When Ca2PI (11-20) in R-3m (8.6 Å thick film) is calculated with r2SCAN, the electron affinity is 2.05 eV.
When a nanosheet of MoSSe in P-3m1 (layer number N = 1) is calculated with PBE+D3(BJ) (remark: doubtful), the electron affinity is 4.35 eV.
When SnSi3 (11-20) in P3m1 (10.1-Å-thick slab passivated with hydrogen) is calculated with PBE, the electron affinity is 3.46 eV.
We ran PBEsol on In2GaAs2Sb (11-20) in P3m1 (4.3 Å thick film) and found that its electron affinity is 3.73 eV.
We ran r2SCAN on the (010) surface of Al2GeSiO7 in Cm (3.9 Å film) (remark: doubtful: the cell's symmetry or starting geometry may have kept it from a lower structure) and found that its electron affinity is 4.11 eV.
We ran PBE+D3(BJ) on GaAlSb2 (11-20) in R3m (4.4 Å thick film) and found that its electron affinity is 3.79 eV.
When a sheet of WSeTe in R3m (1 layer) is calculated with PBE+D3(BJ) (remark: doubtful), the electron affinity is 3.11 eV.
When InGa2As3 (100) in Imm2 (6.1 Å thick film) is calculated with PBE, the electron affinity is 4.52 eV.
When Y4InN5 (010) in Immm (7.3 Å thick film) is calculated with optB88-vdW, the electron affinity is 2.86 eV.
When the (11-20) surface of PbSb2O6 in P-31m (8.1 Å film) is calculated with PBE, the electron affinity is 4.95 eV.
We ran PW91 on Sc2AlN3 (100) in Cmc2_1 (10.6 Å thick film) and found that its electron affinity is 1.87 eV.
When a nanosheet of In2TeSe is calculated with r2SCAN (remark: doubtful), the electron affinity is 4.17 eV.
Measurements on SnSe (orthorhombic (GeS-type, Pnma)) find an electron affinity of 4.03 eV ((100) face, photoemission plus optical absorption). We ran HSE06 on the (001) surface of rock-salt SnSe in Fm-3m (15.0 Å film) and found that its electron affinity is 3.75 eV.
When a neutral Zr-on-Hf antisite (next to 5 S and 1 Se) in a sheet of Hf2ZrS3Se3 (27 atoms/cell) is calculated with PBE, the electron affinity is 5.12 eV.
We ran r2SCAN+D3(BJ) on the (11-20) surface of GaAl2PAs2 in P3m1 (4.0 Å film) and found that its electron affinity is 3.66 eV.
When wurtzite MgTe (10-10) (11.9 Å thick film) is calculated with PBEsol, the electron affinity is 3.43 eV.
We ran PBE+D3(BJ) on a nanosheet of NiClBr in R3m (2-layer stack) (remark: doubtful) and found that its electron affinity is 4.99 eV.
We ran PBE on Zn5SSe4 (11-20) in R3m (6.0 Å thick film) and found that its electron affinity is 3.77 eV.
When a sheet of GaTe is calculated with PBE (remark: doubtful), the electron affinity is 3.88 eV.
We ran PBEsol+D3 on the (110) surface of zinc-blende HgSe in F-43m (6.5 Å film) and found that its electron affinity is 4.45 eV.
We ran PBEsol on the (10-10) surface of ScAl2N3 in P-3m1 (9.1 Å film) and found that its electron affinity is 2.77 eV.
We ran PBE+D3(BJ) on the (10-10) surface of SnSi5C6 in P31m (14.3 Å film) and found that its electron affinity is 4.12 eV.
When a (100) surface slab of Mg3H2Cl4 (about 7 Å thick, orientation given in the ordered crystal's axes, with bromine in place of the outermost chlorine) is calculated with PBE+D3(BJ), the electron affinity is 3.17 eV.
When the (10-10) surface of LiAuF6 in R-3 (5.8 Å film) is calculated with HSE06@PBE, the electron affinity is 6.90 eV.
When SiO2 (amorphous) is measured, the electron affinity is 0.9 eV (298 K). When a (110)-oriented surface of orthorhombic tridymite (SiO2) in C222_1 (4.4 Å thick film) is calculated with PBE+D3(BJ), the electron affinity is 3.01 eV.
Experiment gives MoS2 (P63/mmc) an electron affinity of 4 eV. We ran revPBE on a sheet of 3R-MoS2 in R3m (1 layer) and found that its electron affinity is 4.10 eV.
When GeSiO4 (001) in P2_1 (14.3 Å thick film) is calculated with HSE06@PBE, the electron affinity is 5.02 eV.
We ran r2SCAN+rVV10 on a nanosheet of Bi2SbGaTe6 in Cm (layer number N = 1) (remark: doubtful) and found that its electron affinity is 4.81 eV.
We ran AM05 on Ga4AlP2As3 (11-20) in R3m (7.8 Å thick film) and found that its electron affinity is 4.08 eV.
When InAlCO (11-20) in P3m1 (3.4 Å thick film) is calculated with PBEsol, the electron affinity is 4.65 eV.
When BaSrCuO2Br (11-20) in R3m (6.1 Å thick film) is calculated with PBE, the electron affinity is 1.77 eV.
When chalcopyrite MgSiN2 (110) (9.8 Å thick film) is calculated with HSE06@PBE, the electron affinity is 2.37 eV.